Calculations on a (0001)-oriented Pt14Te25 surface in P3 (slab: large) with BEEF-vdW, on RPBE's structures (remark: relaxed again to a c axis 9% longer than its try's) yield an E_ads of OH (BEEF-vdW) of 0.55 eV, an E_ads of OOH (BEEF-vdW) of 3.52 eV and a ΔE(*OH) − ΔE(*OOH) from DFT with BEEF-vdW of -2.97 eV. With DFT-r2SCAN, we obtain for BaCu2GeS4 in P3121 a mean atomic volume of 22 Å^3/atom. Measurements on BaCu2GeS4 (P31) find a volume of 21.65 Å³/atom (diffraction). Calculations on ErV17B36 in P6/mmm with DFT-r2SCAN (remark: 4f moments left out) yield a magnetization M of 0.0 μ_B/atom. With DFT-r2SCAN, we obtain for MgS in P4mm a ΔE_f of -1.6 eV atom⁻¹. When MgS (Fm-3m) is measured, the formation enthalpy is -346 kJ/mol (298.15 K).